Calculated properties

rev-vdW-DF2 gives carbon dioxide phase I (under uniaxial strain of +3% in the [110] direction) (remark: doubtful) a hole eff. mass (directional harmonic avg.) of 4.428 m0.
rVV10 gives triclinic C₁₇H₁₃F₃O₅S in P-1, no. 2 (pressure: 0.5 GPa) a lowest zone-centre optic mode frequency (negative when imaginary) of 30.95 cm⁻¹.
mBEEF predicts that monoclinic Pt₃Ni₄ in C2/m, no. 12 has a calculated band gap of 0.00 eV.
DFT-PBEsol gives tetragonal HfTaNb₂Ni₄Si₈ in I4mm, no. 107 (AFM, alternating (101) planes) a ρ_calc of 7.597 g/cm3 and a mean nearest-neighbour (NN) spacing of 2.440 angstrom.
r2SCAN+rVV10+SOC predicts that tetragonal Mo₆SnSi in P4/mmm, no. 123 has a calculated band gap of 0.00 eV.
HSE06+D3(BJ) predicts that trigonal Nb₂Ta₂SSe₇ in P3m1, no. 156 has a calculated band gap of 0.00 eV.
DFT-PBEsol predicts that orthorhombic AgPd₄NiSn₂ in Amm2, no. 38 has a formation energy of -0.36 eV/atom.
DFT-PBEsol predicts that Nb3Ir2 in P4/mmm has a calculated band gap of 0.00 eV. Experimentally, Nb0.6Ir0.4 (alloy) has a band gap of 0 eV (a metal, no gap).
r2SCAN+rVV10 predicts that rhombohedral Ge₃Bi₂Te₆ in R-3m, no. 166 has a formation energy of -0.13 eV/atom. Experimentally, it has a formation enthalpy of -266.9 kJ/mol (powder, 298 K, EMF of concentration cells).
mTASK gives tetragonal CoPtNi₂Si₄ in I4mm, no. 107 (ε_biax = +2.4% in the (001) plane) a calculated band gap of 0.00 eV.
HSE06+D3 predicts that orthorhombic CBrN in Imm2, no. 44 has a cell volume per atom of 25.7 Å3/atom.
BEEF-vdW gives InGa3As3Sb in P3m1 a Hill-averaged shear modulus GH of 28.63 GPa, a VRH Young's modulus of 71.80 GPa, an elastic stiffness c11 of 88.18 GPa, an elastic stiffness c12 of 33.89 GPa, an elastic stiffness c13 of 20.90 GPa and an elastic stiffness c33 of 110.5 GPa.
r2SCAN+rVV10 gives rhombohedral La₂Co₂Pb in R-3m, no. 166 (lattice parameters set to La₂Co₂Ge values) a near-Fermi-level density of states (DOS, window half-width ≈ 0.2 eV) of 0.840 states/eV per atom.
DFT-r2SCAN predicts that rhombohedral NiAu in R-3m, no. 166 has a formation energy of 0.20 eV/atom.
PET-OMat-S (machine-learned potential) gives cubic Fe₃CuN in Pm-3m, no. 221 a longitudinal sound velocity vl (polycrystalline) of 4.568 km/s, a polycrystalline shear wave velocity of 2.411 km/s and an elastic Debye temperature θD of 362.3 K.
HSE06+D3(BJ) predicts that C16H10HgN4O2 in P-1 (at 4 GPa) (remark: doubtful) has a hole eff. mass (directional harmonic avg.) of 1.268 m0.